First-principles data

crystal	space group	case	functional	result	measured
stannite Cu2CdSiTe4	I-42m	gap: own, wavelength: 589, thickness: 500	r2SCAN	calculated offset of the absorption edge above E_g 0.06 eV; calculated Kane parameter E_p for the transition across the lowest direct bandgap 6.26 eV; real part of the complex refractive index at 589 nm 3.76; birefringence at 589 nm 0.187	-
PbMn2Cl6	P-31m	gap: HSE06, wavelength: 589, thickness: 500	an independent-particle absorption spectrum (r2SCAN+U+rVV10, shifted to HSE06's gap)	calculated offset of the absorption edge above E_g 0.00 eV; real part of the complex refractive index at 589 nm 1.98; birefringence at 589 nm 0.000	-
SbSiTe3	R-3	-	an independent-particle absorption spectrum (r2SCAN+D4, shifted to HSE06's gap)	calculated offset of the absorption edge above E_g 0.28 eV; birefringence at 589 nm 0.307; real part of the complex refractive index at 589 nm 4.61	-
bismuth tantalate	Pnna	-	an independent-particle absorption spectrum (r2SCAN, shifted to HSE06's gap)	calculated offset of the absorption edge above E_g 0.31 eV; birefringence at 589 nm 0.037; real part of the complex refractive index at 589 nm 2.29	-
Ag2ZnGeTe4	I-4	gap: own, wavelength: 589, thickness: 500	r2SCAN	calculated offset of the absorption edge above E_g 0.14 eV; calculated Kane parameter E_p for the transition across the lowest direct bandgap 2.61 eV; real part of the complex refractive index at 589 nm 2.91; birefringence at 589 nm 0.211	-
Ca5Al2As6	Pbam	-	an independent-particle absorption spectrum (r2SCAN, shifted to r2SCAN+rVV10's gap)	calculated offset of the absorption edge above E_g 0.58 eV	-
kesterite Cu2ZnGeS4	I-4	gap: G0W0, wavelength: 248, thickness: 500	an independent-particle absorption spectrum (r2SCAN+rVV10, shifted to G0W0's gap)	calculated offset of the absorption edge above E_g 0.10 eV; real part of the complex refractive index at 248 nm 2.70; birefringence at 248 nm 0.287	refractive index 2.65 (at 886 nm, variable-angle spectroscopic ellipsometry)
hexagonal delafossite copper scandium oxide	-	gap: HSE06, wavelength: 589, thickness: 500	an independent-particle absorption spectrum (r2SCAN, shifted to HSE06's gap)	calculated offset of the absorption edge above E_g 0.08 eV; real part of the complex refractive index at 589 nm 2.30; birefringence at 589 nm 0.205	-